Computed values

Ba$_{5}$Al$_{6}$O$_{14}$ [Cmc2$_{1}$] was studied in HSE06 hybrid DFT, where its theoretical bandgap energy equals 5.43 eV.
Within HSE06 hybrid DFT, K$_{2}$CdO$_{2}$ [Pbcn] is found to have a theoretical direct gap E$_{g}$^dir of 2.75 eV, a density of 3.83 g/cm3 and a decomposition energy ΔE$_{d}$ (compound minus competing phases) of -24 meV per atom.
Within r2SCAN+rVV10, the (10$\bar{1}$) Tb$_{3}$As$_{2}$S surface [C2/m] is found to have an E$_{vac}$ − E$_{F}$ of 3.15 eV.
Within r2SCAN+U, Ba3MnTa2O9 [P-3m1] is found to have a shear elastic modulus of 80 GPa and a Young modulus of 203 GPa.
Within r2SCAN meta-GGA, Sc$_{4}$PtGa$_{3}$ [Im$\bar{3}$m] is found to have a heat of formation of -0.80 eV/atom.
Within r2SCAN, with independent particles, TaMn$_{2}$Pt$_{9}$ [P4/mmm] is found to have an imaginary refractive index k of the film at 248 nm of 2.66 and a Re(ñ) of the film at 248 nm of 1.35.
Within r2SCAN meta-GGA, the (10$\bar{1}$1) La$_{3}$ZnCrS$_{7}$ surface [P6$_{3}$] is found to have a γ$_{surf}$ of 0.75 J m⁻².
InGa2N3 [Cmc21] was studied in r2SCAN meta-GGA, where its r2SCAN phonon thermal conductivity in the a direction at room temperature from Boltzmann transport theory equals 62.91 W/(m K), its phonon thermal conductivity along b at room temperature from r²SCAN Boltzmann transport calculations equals 67.31 W/(m K), its c-axis lattice thermal conductivity at room temperature from the Boltzmann transport equation with r2SCAN equals 68.96 W/(m K), its phonon MFP at 50% of cumulative κ$_{L}$ at room temperature from the Boltzmann transport equation with r2SCAN equals 441.1 nm, its isotopically pure average lattice thermal conductivity at room temperature (r2SCAN, BTE) equals 70.22 W/(m K) and its four-phonon contribution to the total scattering rate of heat-carrying phonons at room temperature (BTE, r2SCAN) equals 4.0 %.
Bi3AsTe6 [R3m] was studied in HSE06+D3, where its heat of formation equals -0.18 eV/atom.
MgAgIn2 [P4/mmm] was studied in r2SCAN meta-GGA, where its shear elastic modulus equals 9 GPa and its Young modulus equals 26 GPa.
Within r2SCAN meta-GGA, dimagnesium silicate (Mg$_{2}$SiO$_{4}$) [P$\bar{3}$m1] is found to have a compression modulus of 125 GPa. In the lab, Mg2SiO4 (olivine, Pnma) shows a bulk modulus of 129 GPa (single crystal, Brillouin scattering).
CaPd$_{2}$Au$_{4}$ [I4/mmm] was studied in r2SCAN meta-GGA, where its shear elastic modulus equals 35 GPa and its Young modulus equals 95 GPa.
TiW$_{3}$P$_{4}$ [Pm] was studied in Eliashberg theory (on r2SCAN's linear response, with PBEsol's spin-orbit correction), where its ξ$_{clean}$ (r²SCAN, incl. spin-orbit coupling correction, if any) equals 26 nm, its λ⟨ω²⟩ (r2SCAN, with any SOC correction) equals 452 meV² and its logarithmic average phonon frequency ω$_{log}$ in r2SCAN, including any spin-orbit correction equals 9.9 meV.
InAsTe$_{3}$ [R3m] was studied in r2SCAN+rVV10, where its heat of formation equals -0.17 eV/atom.
Within r2SCAN+rVV10, Tl$_{2}$SrO$_{4}$ [Pnma] is found to have a theoretical bandgap energy of 0.48 eV.
Within HSE06+D3, Sm(OH)$_{2}$Cl [Pnma] is found to have a heat of formation of -2.28 eV/atom.